First-principles data

1. TlAgMg₂₄Cd₆O₃₂ (Cm, no. 8): r2SCANh volume per atom 13 Å^3/atom
2. copper titanium oxide (Cu₂Ti₅O₁₁) (P1̄, no. 2): r2SCAN+U volume per atom 13 Å^3/atom
3. Ba5Ta4O15 (R-3m): HSE06 volume per atom 15 Å^3/atom; vs observed: Ba5Ta4O15 (P-3m1): volume = 14.29 Å³/atom (298 K, diffraction)
4. C15 LaPt2 (Fd-3m): r2SCAN volume per atom 20 Å^3/atom; vs observed: volume = 19.43 Å³/atom (diffraction)
5. ScSbS₃ (P2₁/m, no. 11): r2SCAN+rVV10 volume per atom 23 Å^3/atom
6. LuP₂O₂N₃ (P2₁/c, no. 14): r2SCAN volume per atom 11 Å^3/atom
7. Ni₂SnRe₂TeO₁₄ (P3, no. 143): r2SCAN+U+rVV10 volume per atom 13 Å^3/atom
8. Cu3WAsSe3 (Cmm2), no spin: r2SCAN volume per atom 22 Å^3/atom
9. lithium copper zinc telluride (LiCuZnTe₂) (R3m, no. 160): r2SCAN volume per atom 23 Å^3/atom
10. Zr-Ta-Pd-Al compound Zr₉Ta₃Pd₃₂Al₁₄ (P4mm, no. 99): r2SCAN volume per atom 16 Å^3/atom
11. Ba₃Cu₂ScInO₅Te₂ (Cmcm, no. 63): HSE06 volume per atom 19 Å^3/atom
12. NbSbS4 (Cmm2): r2SCAN+rVV10 volume per atom 26 Å^3/atom
13. cesium titanium iridium antimonide (CsTi₂Ir₈Sb₂) (P4/mmm, no. 123): r2SCAN volume per atom 19 Å^3/atom
14. Y2CI (P-3m1): rev-vdW-DF2 volume per atom 25 Å^3/atom
15. Gd2O2(SeO4) (C2/c): r2SCAN volume per atom 13 Å^3/atom
16. SrThCu₂Ge₂N₂ (P4mm, no. 99): r2SCAN volume per atom 16 Å^3/atom
17. Co₁₀Ni₂BP₁₁ (Pm, no. 6): PBEsol volume per atom 11 Å^3/atom
18. nickel platinum indium telluride (NiPt₂InTe₂) (P6₃/mmc, no. 194): r2SCAN volume per atom 20 Å^3/atom
19. Cs-Cu-Au compound CsCuAu₄ (Cmmm, no. 65): r2SCAN volume per atom 22 Å^3/atom
20. cesium zirconium indium antimonide (CsZr₃InSb₄) (P6/mmm, no. 191): r2SCAN+rVV10 volume per atom 29 Å^3/atom
21. niobium cobalt germanide (NbCoGe) (Pnma, no. 62): r2SCAN volume per atom 14 Å^3/atom
22. AlVO(PO₄) (C2/c, no. 15): HSE06 volume per atom 10 Å^3/atom
23. strontium tungsten oxide (Sr₂WO₅) (Pnma, no. 62): HSE06 volume per atom 14 Å^3/atom
24. SrCaRu2Al2B (I4mm): r2SCAN volume per atom 21 Å^3/atom
25. cubic pyrochlore calcium pyrotantalate: PBE0 volume per atom 13 Å^3/atom; vs observed: volume = 12.67 Å³/atom (diffraction)
26. KBa₃₁Ti₇PN₃₂ (P1, no. 1): r2SCANh volume per atom 21 Å^3/atom
27. ZnSBr2 (R3m): r2SCAN volume per atom 32 Å^3/atom
28. magnesium phosphide (MgP₂) (Pna2₁, no. 33): r2SCAN volume per atom 23 Å^3/atom
29. berndtite (tin(IV) sulfide) (P3̄m1, no. 164): HSE06+D3 volume per atom 22 Å^3/atom
30. Pd-Cu-Ag-Au compound Pd₃Cu₂₂Ag₂Au₉ (C2/m, no. 12): r2SCAN volume per atom 14 Å^3/atom
31. Co2Ni2Ga (I4/mmm): r2SCAN volume per atom 11 Å^3/atom
32. K6CaHg4Se4 (P-43m): r2SCAN+rVV10 volume per atom 32 Å^3/atom